Relaxed structures from a DFT study of interstitial Co in BP (F-43m)

They can include metastable forms, forms that only their symmetry keeps from distorting, and reference structures, such as a clean host or a free molecule. Many lattices were held, and may come from another functional.

A supercell with the defect (32 B, 1 Co and 32 P atoms, charge +1, net moment 2 μB), relaxed in r2SCAN:
65
Lattice="0 9.0641 0 -9.0641 0 0 0 0 9.0641" pbc="T T T"
B -6.75 2.315 0.048
B -2.281 2.281 0.014
B -4.526 4.538 -0.001
B -0.015 4.547 0.014
B -6.783 6.783 0.014
B -2.272 6.792 -0.001
B -4.517 9.05 0.014
B -0.048 9.016 0.048
P -3.399 1.133 1.143
P -1.138 3.404 1.137
P -7.931 5.665 1.143
P -3.399 5.665 1.134
P -5.661 7.927 1.137
P -7.931 1.133 1.209
P -5.644 3.421 1.154
P -1.154 7.91 1.154
B -2.272 0 2.271
B -4.526 2.266 2.271
B -0.015 2.281 2.28
B -6.798 4.538 2.271
B -2.268 4.534 2.267
B -4.53 6.796 2.267
B 0 6.792 2.271
B -6.783 9.05 2.28
P -5.655 1.133 3.398
P -1.143 1.133 3.398
P -7.931 3.41 3.398
P -3.399 3.401 3.398
P -5.663 5.665 3.398
P -1.135 5.665 3.398
P -7.931 7.921 3.398
P -3.399 7.93 3.398
B -4.526 0 4.525
B -6.783 2.281 4.516
B -2.272 2.266 4.525
B -4.53 4.534 4.529
B 0 4.538 4.525
B -6.798 6.792 4.525
B -2.268 6.796 4.529
B -0.015 9.05 4.516
P -7.931 1.133 5.587
P -1.154 3.421 5.643
P -5.644 7.91 5.643
P -3.399 1.133 5.654
P -5.661 3.404 5.66
P -7.931 5.665 5.654
P -3.399 5.665 5.663
P -1.138 7.927 5.66
B -0.048 2.315 6.749
B -6.75 9.016 6.749
B -4.517 2.281 6.783
B -6.783 4.547 6.783
B -2.272 4.538 6.798
B -4.526 6.792 6.798
B -0.015 6.783 6.783
B -2.281 9.05 6.783
Co -7.931 1.133 7.931
P -5.588 1.133 7.931
P -1.21 1.133 7.931
P -3.399 3.41 7.93
P -7.931 3.476 7.931
P -5.655 5.665 7.93
P -1.143 5.665 7.93
P -7.931 7.854 7.931
P -3.399 7.921 7.93

A supercell with the defect (108 B, 1 Co and 108 P atoms, charge +1, net moment 2 μB), relaxed in r2SCAN:
217
Lattice="0 13.5962 0 -13.5962 0 0 0 0 13.5962" pbc="T T T"
B -4.534 0 0
B -11.28 2.316 0.049
B -6.796 2.267 0
B -2.285 2.283 0.017
B -4.536 4.537 0.001
B -0.017 4.551 0.016
B -11.33 6.8 0
B -6.796 6.801 0
B -2.271 6.802 0.002
B -9.059 9.06 0.001
B -4.534 9.062 0
B 0 9.062 0
B -11.314 11.311 0.017
B -6.794 11.326 0.002
B -2.276 11.32 -0.001
B -9.045 13.58 0.016
B -0.05 13.546 0.05
P -7.922 1.133 1.141
P -3.409 1.132 1.141
P -5.666 3.401 1.135
P -1.14 3.405 1.14
P -12.463 5.674 1.141
P -7.925 5.671 1.136
P -3.402 5.667 1.135
P -10.196 7.93 1.135
P -5.665 7.931 1.135
P -1.135 7.931 1.135
P -12.464 10.188 1.141
P -7.929 10.194 1.135
P -3.405 10.191 1.136
P -10.191 12.457 1.14
P -5.665 12.461 1.135
P -12.464 1.133 1.213
P -10.173 3.424 1.157
P -1.158 12.438 1.158
B -2.276 0.001 2.276
B -9.054 2.266 2.275
B -4.536 2.268 2.271
B -0.017 2.283 2.285
B -11.331 4.542 2.275
B -6.797 4.534 2.267
B -2.27 4.537 2.27
B -9.062 6.8 2.267
B -4.533 6.799 2.267
B -0.002 6.803 2.271
B -11.328 9.06 2.271
B -6.797 9.063 2.267
B -2.268 9.063 2.268
B -9.06 11.326 2.27
B -4.534 11.329 2.268
B 0.001 11.32 2.276
B -11.314 13.579 2.285
B -6.794 13.595 2.271
P -10.189 1.133 3.408
P -5.665 1.133 3.403
P -1.141 1.132 3.409
P -12.463 3.407 3.408
P -7.926 3.402 3.405
P -3.402 3.4 3.402
P -10.195 5.671 3.405
P -5.665 5.666 3.401
P -1.135 5.667 3.402
P -12.463 7.931 3.403
P -7.93 7.931 3.401
P -3.401 7.93 3.401
P -10.196 10.194 3.402
P -5.666 10.196 3.401
P -1.136 10.191 3.405
P -12.464 12.455 3.409
P -7.929 12.462 3.402
P -3.405 12.46 3.405
B -4.534 0 4.534
B 0 0 4.534
B -11.33 2.267 4.534
B -6.796 2.267 4.534
B -2.271 2.268 4.536
B -9.062 4.534 4.533
B -4.533 4.534 4.533
B -0.002 4.537 4.536
B -11.329 6.801 4.534
B -6.797 6.799 4.532
B -2.267 6.799 4.533
B -9.062 9.063 4.533
B -4.532 9.064 4.532
B 0 9.062 4.534
B -11.328 11.326 4.536
B -6.797 11.329 4.533
B -2.268 11.329 4.533
B -9.059 13.595 4.536
P -12.463 1.133 5.665
P -7.927 1.133 5.665
P -3.403 1.133 5.665
P -10.196 3.401 5.664
P -5.665 3.4 5.665
P -1.135 3.401 5.666
P -12.463 5.669 5.665
P -7.93 5.666 5.665
P -3.401 5.666 5.665
P -10.196 7.931 5.665
P -5.665 7.931 5.665
P -1.135 7.931 5.665
P -12.463 10.193 5.665
P -7.93 10.196 5.665
P -3.401 10.196 5.666
P -10.196 12.461 5.666
P -5.665 12.461 5.665
P -1.135 12.461 5.665
B -11.33 0 6.796
B -6.796 0 6.795
B -9.059 2.268 6.793
B -4.534 2.267 6.795
B 0 2.267 6.796
B -11.328 4.537 6.793
B -6.797 4.534 6.797
B -2.267 4.534 6.796
B -9.062 6.8 6.797
B -4.532 6.799 6.797
B 0 6.801 6.795
B -11.329 9.062 6.795
B -6.797 9.064 6.797
B -2.267 9.063 6.797
B -9.062 11.329 6.796
B -4.533 11.329 6.797
B -0.002 11.326 6.794
B -2.271 13.595 6.794
P -10.189 1.133 7.922
P -5.665 1.133 7.927
P -1.141 1.133 7.922
P -12.464 3.407 7.922
P -7.928 3.4 7.928
P -3.405 3.402 7.926
P -10.196 5.668 7.928
P -5.665 5.666 7.93
P -1.136 5.671 7.925
P -12.463 7.931 7.927
P -7.93 7.931 7.93
P -3.401 7.931 7.93
P -10.195 10.191 7.926
P -5.665 10.196 7.93
P -1.135 10.194 7.929
P -12.463 12.455 7.922
P -7.925 12.46 7.925
P -3.402 12.462 7.929
B -11.313 2.283 9.044
B -0.017 13.58 9.045
B -9.054 0.001 9.054
B -6.793 2.268 9.059
B -2.275 2.266 9.054
B -13.595 4.542 9.054
B -9.059 4.537 9.059
B -4.533 4.534 9.062
B -11.328 6.803 9.059
B -6.797 6.8 9.062
B -2.267 6.8 9.062
B -9.062 9.063 9.062
B -4.533 9.063 9.062
B -0.002 9.06 9.059
B -11.331 11.321 9.054
B -6.797 11.329 9.062
B -2.27 11.326 9.06
B -4.536 13.595 9.059
P -12.463 1.133 10.117
P -7.922 1.133 10.189
P -3.408 1.133 10.189
P -10.19 3.406 10.19
P -5.664 3.401 10.195
P -1.158 3.424 10.173
P -12.464 5.675 10.189
P -7.928 5.668 10.196
P -3.405 5.671 10.195
P -10.196 7.932 10.195
P -5.665 7.931 10.196
P -1.135 7.93 10.196
P -12.463 10.188 10.189
P -7.926 10.191 10.195
P -3.402 10.194 10.196
P -10.173 12.439 10.173
P -5.666 12.461 10.196
P -1.14 12.457 10.191
B -6.796 0 11.329
B -9.044 2.283 11.313
B -4.534 2.267 11.33
B -0.049 2.316 11.28
B -6.793 4.537 11.328
B -2.275 4.542 11.331
B -11.313 4.552 11.313
B -9.059 6.803 11.328
B -4.534 6.801 11.329
B 0 6.8 11.329
B -11.33 9.062 11.33
B -6.796 9.062 11.329
B -2.271 9.06 11.328
B -9.054 11.321 11.331
B -4.536 11.326 11.328
B -0.017 11.311 11.313
B -11.28 13.548 11.28
B -2.285 13.579 11.313
Co -12.465 1.131 12.465
P -10.117 1.133 12.463
P -5.665 1.133 12.463
P -1.213 1.133 12.463
P -7.922 3.407 12.464
P -3.408 3.407 12.463
P -12.463 3.479 12.463
P -10.189 5.675 12.464
P -5.665 5.669 12.463
P -1.141 5.674 12.463
P -12.463 7.931 12.463
P -7.927 7.931 12.463
P -3.403 7.931 12.463
P -10.189 10.188 12.463
P -5.665 10.193 12.463
P -1.141 10.188 12.464
P -12.464 12.383 12.463
P -7.922 12.455 12.463
P -3.409 12.455 12.464
B -9.054 4.542 13.595

A supercell with the defect (32 B, 1 Co and 32 P atoms, charge +1, net moment 2 μB), relaxed in HSE06 with r2SCAN's correction to the forces for the k-mesh:
65
Lattice="0 9.0329 0 -9.0329 0 0 0 0 9.0329" pbc="T T T"
B -6.724 2.31 0.047
B -2.274 2.275 0.013
B -0.014 4.536 0.013
B -6.758 6.759 0.013
B -4.498 9.019 0.013
B -0.049 8.984 0.049
P -3.388 1.128 1.141
P -1.134 3.39 1.134
P -7.905 5.645 1.141
P -3.389 5.644 1.132
P -5.643 7.899 1.134
P -7.906 1.127 1.213
P -5.624 3.41 1.154
P -1.155 7.878 1.155
B -2.263 0.001 2.263
B -4.509 2.259 2.263
B -0.014 2.275 2.274
B -6.774 4.524 2.263
B -2.259 4.52 2.258
B -9.032 6.77 2.263
B -4.513 6.774 2.258
B -6.758 9.019 2.274
P -5.636 1.128 3.389
P -1.141 1.128 3.388
P -7.905 3.397 3.389
P -3.389 3.388 3.389
P -5.645 5.644 3.389
P -1.132 5.644 3.389
P -7.905 7.892 3.388
P -3.389 7.901 3.389
B -4.509 0.002 4.509
B -6.758 2.275 4.498
B -2.263 2.259 4.509
B -9.032 4.524 4.509
B -4.513 4.52 4.513
B -6.774 6.77 4.509
B -2.259 6.774 4.513
B -0.014 9.019 4.497
P -7.905 1.128 5.563
P -3.389 1.128 5.636
P -5.643 3.39 5.643
P -1.154 3.409 5.623
P -7.905 5.644 5.636
P -3.389 5.644 5.645
P -5.624 7.879 5.623
P -1.134 7.899 5.643
B -0.047 2.309 6.723
B -6.724 8.986 6.723
B -4.498 2.275 6.758
B -6.758 4.535 6.758
B -2.263 4.524 6.774
B -4.509 6.77 6.774
B -0.014 6.759 6.758
B -2.274 9.019 6.758
Co -7.903 1.13 7.903
P -5.564 1.128 7.905
P -1.213 1.127 7.906
P -3.389 3.397 7.905
P -7.905 3.469 7.905
P -5.636 5.644 7.905
P -1.141 5.645 7.905
P -7.906 7.82 7.906
P -3.388 7.892 7.905
B -4.509 4.524 9.031
B -2.263 6.77 9.031

A supercell with the defect (32 B, 1 Co and 32 P atoms, charge +1, net moment 2 μB), relaxed in PBEsol with r2SCAN's correction to the forces for the k-mesh:
65
Lattice="0 9.0421 0 -9.0421 0 0 0 0 9.0421" pbc="T T T"
B -6.732 2.311 0.048
B -2.272 2.276 0.013
B -0.013 4.535 0.013
B -6.766 6.771 0.013
B -4.508 9.029 0.013
B -0.047 8.995 0.047
P -3.393 1.13 1.14
P -1.137 3.395 1.137
P -7.912 5.65 1.14
P -3.392 5.65 1.134
P -5.648 7.905 1.137
P -7.913 1.129 1.201
P -5.631 3.411 1.153
P -1.152 7.89 1.152
B -2.266 0.001 2.266
B -4.514 2.263 2.266
B -0.013 2.276 2.272
B -6.78 4.529 2.266
B -2.261 4.525 2.261
B -9.041 6.776 2.266
B -4.518 6.781 2.261
B -6.766 9.029 2.272
P -5.643 1.129 3.392
P -1.141 1.13 3.392
P -7.913 3.399 3.392
P -3.392 3.392 3.392
P -1.135 5.65 3.392
P -5.65 5.65 3.392
P -7.912 7.902 3.392
P -3.392 7.908 3.392
B -4.514 0.001 4.514
B -6.766 2.276 4.507
B -2.266 2.263 4.513
B -4.517 4.525 4.517
B 0.001 4.528 4.514
B -6.78 6.776 4.513
B -2.261 6.781 4.517
B -0.013 9.029 4.508
P -7.912 1.13 5.583
P -3.392 1.129 5.643
P -5.646 3.396 5.646
P -1.153 3.411 5.631
P -7.913 5.65 5.643
P -5.631 7.889 5.631
P -1.137 7.905 5.648
P -3.392 5.65 5.65
B -0.048 2.311 6.731
B -6.732 8.994 6.731
B -4.507 2.276 6.766
B -6.766 4.535 6.766
B -2.266 4.529 6.779
B -4.514 6.776 6.779
B -0.013 6.77 6.766
B -2.272 9.029 6.766
Co -7.911 1.131 7.911
P -5.584 1.13 7.912
P -1.201 1.129 7.913
P -3.392 3.399 7.913
P -7.912 3.459 7.912
P -1.141 5.65 7.912
P -5.643 5.65 7.913
P -7.913 7.842 7.913
P -3.393 7.902 7.912
B -4.514 4.528 9.041
B -2.266 6.776 9.041
